Computed values

Crystal, Space group, System, Functional, Calculated energy band gap [eV], experiment
kesterite-type Cu2ZnSnS4, -, under uniaxial strain of -1.5% in the [001] direction, r²SCAN, 0.46, -
Mg4ZnS3Se2, R3m, -0.5% biaxial strain in the (0001) plane, HSE06, 3.27, -
rhombohedral ordered W0.5Mo0.5Se2, "R3m, no. 160", -, HSE06, 1.44, "W0.5Mo0.5Se2 (monolayer, P63/mmc): optical gap 1.57 eV (monolayer, 300 K, photoluminescence)"
orthorhombic AuAg4, "Immm, no. 71", -, r2SCAN+SOC, 0.00, -
pyrochlore Sc2Si2O7, -, external pressure of 2 GPa, DD-r2SCANH, 6.79, -
monoclinic LiHSe, "Cc, no. 9", under uniaxial strain of -1.6% in the [001] direction, LAK, 3.36, -
Cu3O, P6322, on the lattice of Cu3N, LDA, 0.00, -
rhombohedral InC3O6H3, "R3m, no. 160", -, HSE06, 4.33, -
orthorhombic ordered Mg0.8Zn0.2O, "Immm, no. 71", external pressure of 4 GPa, B3LYP, 5.77, -
monoclinic KRbAl2S4, "Pm, no. 6", -, DD-PBE0, 5.55, -
tetragonal Ge5Si, "I-4m2, no. 119", -, r2SCAN+D3(BJ), 0.71, -
rhombohedral Sn2Si3C4Ge, "R3m, no. 160", external pressure of 6 GPa, HSE06, 0.00, -